First-principles data

Sn3ZnS4 (P3m1) / LDA / calculated energy gap: 0.3 eV
ordered Hf$_{0.5}$Zr$_{0.5}$O$_{2}$ (#115) / GW (G0W0 from PBE) / calculated energy gap: 5.9 eV
zinc-blende iron mononitride, at 12 GPa / PBE (remark: doubtful) / calculated energy gap: 0.0 eV
MgI$_{2}$ (magnesium iodide) (#137) / rVV10 / calculated energy gap: 2.9 eV
berlinite (aluminium phosphate), +1.6% biaxial strain in the (0001) plane / PBE0@PBE / calculated energy gap: 8.3 eV; vs observed: unstrained AlPO4 (phase not stated): optical gap 8.1 eV
Al$_{3}$BSb$_{4}$ (#215), -3% uniaxial strain along [001], other dimensions held / r2SCAN+rVV10 (remark: doubtful: so small a gap may close between the k-points) / calculated energy gap: 0.1 eV
BaSrTi$_{2}$O$_{6}$ (BST50) (#6), +2.25% uniaxial strain along [010] / HSE06 (remark: doubtful: the cells may differ in a second way, such as a distortion that only some of them made, so their differences needn't come from the stated change) / calculated energy gap: 3.3 eV; vs observed: Ba0.5Sr0.5TiO3 (alloy, Pm-3m): optical gap 3.05 eV (film, spin-coated at 5500 rpm on Si, annealed at 850 C, Tauc plot from reflectance)
Al$_{2}$BiLaO$_{6}$ (#164) / HSE06@PBE / calculated energy gap: 3.3 eV
TiHfPb$_{2}$O$_{6}$ (#99) / HSE06 / calculated energy gap: 3.0 eV
InYN$_{2}$ (#164) / HSE06@PBE / calculated energy gap: 1.9 eV
AlGaO$_{3}$ (#8), -1% biaxial strain in the (001) plane / PBEsol / calculated energy gap: 3.3 eV; vs observed: AlGaO3 (alloy, R-3c): band gap 6.45 eV (film, XPS energy-loss onset)
Ga$_{3}$P$_{2}$As (#44), +2.4% uniaxial strain along [001] / GW (G0W0 from PBE) / calculated energy gap: 1.7 eV